Calculated properties

crystal, symmetry, method, remark, formation energy per atom [eV/atom], observed
AlLa₃MgS₇, "P6₃, No. 173", optB88-vdW, doubtful: it includes the strain energy of another functional's geometry, -2.2, -
Ge₂Mn₆P, "P-62m, No. 189", r2SCAN, -, -0.4, -
Hg₂MgSTe₃Zn, "Amm2, No. 38", PET-MAD-S 1.6 (machine-learned potential), -, -0.5, -
SSe₂TeZn₄, "I-42m, No. 121", PBEsol, -, -0.6, -
SrCaLaFe3O9, P3m1, SCAN, doubtful: it includes the strain energy of another functional's geometry, -2.5, -
Re3Fe3AlGa, Fmmm, optPBE-vdW, doubtful: it includes the strain energy of another functional's geometry, 0.1, -
Ga₃Mg₃Ni₂Pd, "P-6, No. 174", HSE06, doubtful: it includes the strain energy of another functional's geometry, -0.4, -
RbSb, "P2₁/c, No. 14", PBEsol, -, -0.4, "RbSb (P212121): formation enthalpy -100 kJ/mol (298.15 K, National Bureau of Standards selected value)"
AgCs₆CuK₄Sb₄, "P2/m, No. 10", PBEsol, -, -0.4, -
Sr2PdIn2, C2/m, r²SCAN+SOC, doubtful: it includes the strain energy of another functional's geometry, -0.6, -
IrNi₂PdSi₈Ta₄, "Cm, No. 8", GAM, doubtful: it includes the strain energy of another functional's geometry, -0.6, -
Mg₂Se₅TeZn₄, "Cm, No. 8", PBEsol, -, -0.8, -
GePRu₂Sr, "I4mm, No. 107", BEEF-vdW, -, -0.7, -
Ni₈Te, "I4/mmm, No. 139", PBEsol, doubtful: two programs disagree under PBEsol, 0.0, -
Fe5W3B8, C2, PBEsol, -, -0.4, -
Cd₂Mg₂STe₃, "Cm, No. 8", r2SCAN, -, -0.9, -
Co₈Fe₄GeSi₃, "Pm-3m, No. 221", PBEsol, -, -0.3, -
AgAuSc, "I4mm, No. 107", r2SCAN, -, -0.6, -
NbSe₈TaY₂, "C2, No. 5", r2SCAN, -, -1.3, -
Ge₂Mn₉Si, "P-3m1, No. 164", PET-OMat-S (machine-learned potential), -, -0.2, -
Li₅NaO₆, "R32, No. 155", r2SCAN, -, -1.5, -
GaIn₇S₃Se₅, "Pm, No. 6", rVV10, -, -0.5, -
Ag₅Co₄Cu₃, "P3m1, No. 156", PET-OMat-S (machine-learned potential), -, 0.2, -
CaCuY₂, "P4/mmm, No. 123", r²SCAN+SOC, doubtful: it includes the strain energy of another functional's geometry, -0.1, -